Simulation summary

rhombohedral InGaAsSb (R3m, No. 160), neutral antimony vacancy (V(Sb)), calculated in a cell of 28 atoms | B3LYP | calculated widest gap near the Fermi level: 0.617 eV | calculated gap between filled and empty levels: 0.491 eV | largest spin moment on one atom: 0.050 μB
orthorhombic AgBiSCl2 (Cmcm, No. 63), zirconium-for-bismuth substitution (Zr(Bi)), substituted fraction x = 1/6 | r2SCAN+D3(BJ) | calculated widest gap near the Fermi level: 1.356 eV | calculated gap between filled and empty levels: 0.000 eV
rhombohedral SnP2O6 (R3, No. 146) | vdW-DF-C09 | calculated widest gap near the Fermi level: 1.983 eV | calculated gap between filled and empty levels: 1.441 eV
Mg2CdHgTe4 (Pm), neutral Mg vacancy (site 2 of 2), 32-atom cell | HSEsol (remark: doubtful: the k-mesh, or the interpolation on it, may be too coarse) | calculated widest gap near the Fermi level: 1.078 eV | net spin moment of the cell: 2 μB | largest spin moment on one atom: 0.133 μB
triclinic Mg2Cd3Te5 (P1, No. 1) | HSE06@PBE | calculated widest gap near the Fermi level: 1.691 eV | calculated gap between filled and empty levels: 1.691 eV; vs expt.: Cd0.6Mg0.4Te (alloy, F-43m): band gap 2.35 eV (film, 5 K)
monoclinic InGa2N3 (Cm, No. 8), cadmium-for-indium substitution (Cd(In)) (site 1 of 2), substituted fraction x = 1/4 | PW91 | calculated widest gap near the Fermi level: 0.618 eV | calculated gap between filled and empty levels: 0.000 eV
trigonal MgCdTe2 (P3m1, No. 156), sulfur-for-tellurium substitution (S(Te)) (site 4 of 6), substituted fraction x = 1/18 | HSE06@PBE | calculated widest gap near the Fermi level: 1.743 eV | calculated gap between filled and empty levels: 1.743 eV
Bi3SbTe6, selenium-for-tellurium substitution (Se(Te)) (site 3 of 6) in a sheet, substituted fraction x = 1/12 | PBE0@PBE | calculated widest gap near the Fermi level: 1.749 eV | calculated gap between filled and empty levels: 1.749 eV
hexagonal In2GaAlO6 (P-6m2, No. 187), neutral aluminum-on-indium antisite (Al(In)), calculated in a cell of 30 atoms | RPBE | calculated widest gap near the Fermi level: 1.864 eV | calculated gap between filled and empty levels: 1.864 eV
rhombohedral PbSiC2 (R3m, No. 160), neutral silicon-on-lead antisite (Si(Pb)), (0001) biaxial strain ε = -1% (indexed on the ordered crystal's axes), 28 atoms per cell | PBEsol | calculated widest gap near the Fermi level: 0.666 eV | calculated gap between filled and empty levels: 0.666 eV
zinc-blende SiGe (F-43m) | r²SCAN | calculated widest gap near the Fermi level: 0.776 eV | calculated gap between filled and empty levels: 0.776 eV; vs expt.: Si0.5Ge0.5 (alloy, amorphous): optical gap 1.43 eV (film, hydrogenated a-Si,Ge:H, about 50 at.% Ge, magnetron sputtered, Tauc plot)
α-quartz GeO2 (P3_221, No. 154), aluminum-for-germanium substitution (Al(Ge)), 16.7% Al doping | r2SCAN0 | calculated widest gap near the Fermi level: 4.139 eV | calculated gap between filled and empty levels: 1.763 eV | net spin moment of the cell: 1 μB | largest spin moment on one atom: 0.397 μB; vs expt.: undoped GeO2 (hexagonal, quartz type, P3121): band gap 6.6 eV